First-principles data

r2SCAN predicts that AlSb (aluminum antimonide) [#119] has an average volume per atom of 23.3 Å3/atom. As measured, AlSb (F-43m) has a volume of 28.86 Å³/atom (diffraction). PBE predicts that ZrSi₅C₆ [#156] has an average volume per atom of 11.4 Å3/atom. SCAN predicts that KScSiO₄ [#173] has an average volume per atom of 16.6 Å3/atom. PBE+U predicts that Na₃Fe₃TeO₈ [#12] has an average volume per atom of 12.6 Å3/atom.